## (11-20) GaAl2Sb3 surface [P3m1], 8.7 Å film
PET-MAD-S 1.6 (machine-learned potential) results
surface formation energy: 0.63 J/m^2

## W3SiGe5 [Fmm2]
SevenNet-l3i5 (machine-learned potential) results
isotropic shear modulus μ (Hill approximation): 84.53 GPa
Young's modulus E in the Hill approximation: 218.5 GPa
frequency of the highest optical mode at Γ in the computed cell: 333.1 cm-1
formation energy referenced to the I4/mmm phases of WSi2 and WGe2: 10.33 meV/atom
Poisson's ratio (Voigt–Reuss–Hill average): 0.292
polycrystalline longitudinal sound velocity: 4.999 km s⁻¹

## Ti3Mo3C2N4 [P3m1], O substituting for N (site 1 of 4), 25% O
LDA results
mean density of states in a window of roughly ±0.4 eV centred on EF: 0.474 states/eV per atom

## (0 1 0) AgCuAl surface [Imm2], 7.9 Å film
PBEsol results
work function Φ: 4.14 eV

## (1 0 0) GeSiN2O surface [P2_1], 9.6 Å film
r2SCAN results
conduction band minimum below the vacuum level: 3.57 eV

## rutile-type iridium oxide
PBE results
average volume per atom: 10.9 Å³ per atom
observed: volume = 10.68 Å³/atom (diffraction)

## (1 0 0) BiTaTe4 surface [Pmn2_1], 7.7 Å film
PBE results
remark: doubtful: it includes the strain energy of another functional's geometry
surface formation energy: 0.13 J/m^2

## copper indium diselenide (CuInSe2) [R3m]
PBE results
mean density of states in a window of roughly ±0.2 eV centred on EF: 0.151 states/eV per atom
⟨vF⟩: 2.864 10⁵ m/s

## G-phase V6Ni16Si7
PBE results
mean density of states in a window of roughly ±0.4 eV centred on EF: 0.931 states/eV per atom
spin polarization ratio near the Fermi energy: 19.47 %
maximum site-projected spin moment: 0.902 Bohr magnetons

## ordered Ge0.5Si2.5N4 [I-4], aluminum dopant on a silicon site (site 2 of 2), 10% Al
PBEsol+D3(BJ) results
cell spin magnetic moment: 1 Bohr magnetons
maximum site-projected spin moment: 0.033 Bohr magnetons

## (0 0 1) ordered Hf0.5Ti0.5Si2 surface [C2/m], 14.5 Å film
PBE results
surface formation energy: 1.49 J/m^2

## Cd2PCl [R3m]
MACE-MPA-0 (machine-learned potential) results
average volume per atom: 29.2 Å³ per atom

## AlGa2N3 [Imm2], (100) surface, 9.5 Å film
PBE+D3(BJ) results
remark: doubtful: it includes the strain energy of another functional's geometry
surface formation energy: 2.35 J/m^2

## (1 1 0) ordered Cs0.5K0.5F surface [P4/mmm], 11.4 Å film
PET-MAD-S 1.6+D3(BJ) (machine-learned potential) results
surface formation energy: 0.15 J/m^2

## Bi2Te2Se [R-3m], freestanding sheet, 3 layers
PBE+D4 results
calculated Eg: 0.39 eV
observed: bulk Bi2Te2Se (tetradymite, rhombohedral, R-3m): band gap = 0.26 eV (powder, 300 K, diffuse reflectance FT-IR)

## SrPbHf2Si6O18 [P312]
LDA results
conduction-band effective mass: 1.55 m₀

## niobium (Nb), substitutional manganese dopant, 12.5% Mn
LAK results
mean density of states in a window of roughly ±0.4 eV centred on EF: 1.218 states/eV per atom

## LiHg3 [P63/mmc], In substituting for Li, under +1.2% of biaxial strain in the (0001) plane, 1 in 6
r2SCAN results
remark: doubtful: it includes the strain energy of another functional's geometry
substitution energy: 1.08 eV

## Ca6N2BiSb [Fm-3m]
r2SCAN results
frequency of the highest optical mode at Γ in the computed cell: 425.2 cm-1
formation energy referenced to the Pm-3m phases of Ca3NBi and Ca3NSb: 0.606 meV/atom

## (0 0 1) Ti2NbCN2 surface [Immm], 13.7 Å film
PBEsol results
mean density of states in a window of roughly ±0.2 eV centred on EF: 0.425 states/eV per atom

## bismuth bromide (BiBr3) [C2/m], freestanding sheet, 1 layer
r²SCAN+D3(BJ) results
cleavage energy Ecl: 0.17 J/m^2

## β-Ga2Se3 [Cc], neutral Se vacancy (site 3 of 3), 30-atom cell, Se-rich
PET-OMAD-S (machine-learned potential) results
E_f: 2.51 eV

## PbSiSn2 [Cm]
PBEsol results
mean density of states in a window of roughly ±0.4 eV centred on EF: 0.139 states/eV per atom
formation energy referenced to the Cm phases of SiSn and PbSn: 53.86 meV/atom

## Nb6AlIr [Pm-3]
PW91 results
mean density of states in a window of roughly ±0.4 eV centred on EF: 0.935 states/eV per atom
isotropic shear modulus μ (Hill approximation): 87.17 GPa
Young's modulus E in the Hill approximation: 227.2 GPa
frequency of the highest optical mode at Γ in the computed cell: 289.1 cm-1
formation energy referenced to the Pm-3n phases of Nb3Ir and Nb3Al: -28.48 meV/atom
Poisson's ratio (Voigt–Reuss–Hill average): 0.303

## M'-yttrium tantalate
SCAN results
remark: doubtful: it includes the strain energy of another functional's geometry
E_f: -3.61 eV per atom
observed: formation enthalpy = -3.571 eV/atom (M' monoclinic, powder, 298 K, oxide melt solution calorimetry with literature oxide enthalpies)

## Ta3Mo3Al2C4 [P3m1]
PBE results
remark: doubtful: it includes the strain energy of another functional's geometry
E_f: -0.42 eV per atom

## ordered W0.2Mo0.8 [Fmmm]
PBEsol results
average volume per atom: 15.4 Å³ per atom

## rhombohedral GeSe [R3m], sheet, 1 layer
LDA results
cleavage energy Ecl: 0.58 J/m^2

## (11-20) ordered Mg0.5Zn0.5O surface [P3m1], 9.9 Å film
PBEsol+D3 results
conduction band minimum below the vacuum level: 3.47 eV

## In3Ga2P3Sb2 [Cm], neutral indium on the gallium site (site 1 of 2), 30-atom cell
PBE results
average displacement of first-nearest-neighbor atoms away from the defect site: 0.130 Å
max. displacement of host atoms: 0.137 Å

## (11-20) CoCu surface [P-6m2], 7.5 Å film
PET-OMat-S (machine-learned potential) results
surface formation energy: 1.96 J/m^2

## ordered Mg0.6Zn0.4O [I4/mmm]
rigid-ion Morse (force field) results
average volume per atom: 9.3 Å³ per atom